AlB2-type ScB2 (P6/mmm) | r2SCAN | shear modulus 204 GPa | Young's modulus 455 GPa [lab value: Young's modulus = 480 GPa (experiment quoted from Levchenko et al.)]
CrN2H2 (P63/mmc) | r2SCAN+rVV10 | shear modulus 60 GPa | Young's modulus 144 GPa
LuAu3In2 (P-3m1) | r2SCAN | shear modulus 23 GPa | Young's modulus 63 GPa
Li2HfAs2 (P-3m1) | r2SCAN+rVV10 | shear modulus 50 GPa | Young's modulus 119 GPa
Ta3Sr4O10 (I4/mmm) | r2SCAN | shear modulus 77 GPa | Young's modulus 200 GPa
AuCuZr2Hf2 (P4/mmm) | r2SCAN | shear modulus 53 GPa | Young's modulus 139 GPa
Zr2MgN3 (Immm) | r2SCAN | shear modulus 162 GPa | Young's modulus 392 GPa
YTb5N4 (P-3m1) | PBEsol | shear modulus 48 GPa | Young's modulus 125 GPa
alpha-Cs2MoO4 (Pnma) | r2SCAN+U | shear modulus 7 GPa | Young's modulus 20 GPa
CdNaSb (Pbca) | r2SCAN | shear modulus 20 GPa | Young's modulus 51 GPa
GaZnCu2Si2P3S3 (P31) | r2SCAN+rVV10 | shear modulus 50 GPa | Young's modulus 127 GPa
Ca4YIr (I4/m) | r2SCAN | shear modulus 16 GPa | Young's modulus 40 GPa
In2Pd5Li2 (P4/mmm) | r2SCAN | shear modulus 38 GPa | Young's modulus 101 GPa
Ba15SrBi8Al8O48 (F-43m) | r2SCAN | shear modulus 94 GPa | Young's modulus 232 GPa
Ir2NbB2 (R3m) | r2SCAN | shear modulus 105 GPa | Young's modulus 277 GPa
Nb2Ta2Cu2O11 (C2/c) | r2SCAN+U | shear modulus 69 GPa | Young's modulus 183 GPa
ScHfPd6 (Fm-3m) | r2SCAN | shear modulus 84 GPa | Young's modulus 218 GPa
CuPdO2 (Pmmm) | r2SCAN | shear modulus 29 GPa | Young's modulus 82 GPa
Pt3B2 (R-3c) | r2SCAN | shear modulus 83 GPa | Young's modulus 225 GPa
CaTi4O8 (P-1) | r2SCAN+U | shear modulus 52 GPa | Young's modulus 131 GPa
SnInS2 (P4/mmm) | r2SCAN+rVV10 | shear modulus 24 GPa | Young's modulus 64 GPa
Tl4Ge8S3 (P-3m1) | r2SCAN+rVV10 | shear modulus 23 GPa | Young's modulus 58 GPa
Mo4C3 (C2/m) | LDA | shear modulus 195 GPa | Young's modulus 494 GPa
CsRbSnBrCl5 (Imm2) | r2SCAN | shear modulus 7 GPa | Young's modulus 18 GPa
WSnO4 (P21/c) | r2SCAN | shear modulus 22 GPa | Young's modulus 57 GPa
Ge4Si5O18 (C2) | r2SCAN | shear modulus 36 GPa | Young's modulus 84 GPa
Mg6B11N2 (R-3m) | r2SCAN | shear modulus 71 GPa | Young's modulus 180 GPa
Sc2Nb4C3N3 (P-3m1) | r2SCAN | shear modulus 190 GPa | Young's modulus 464 GPa
ZnCu3Te4 (I-42m) | r2SCAN | shear modulus 10 GPa | Young's modulus 29 GPa
Mo7Mn2Zn3Mg3ON14 (P3m1) | r2SCAN | shear modulus 140 GPa | Young's modulus 357 GPa
TaZn2 (Fd-3m) | r2SCAN+rVV10 | shear modulus 111 GPa | Young's modulus 275 GPa
Cu3TeSe2 (Imm2) | PBEsol | shear modulus 18 GPa | Young's modulus 50 GPa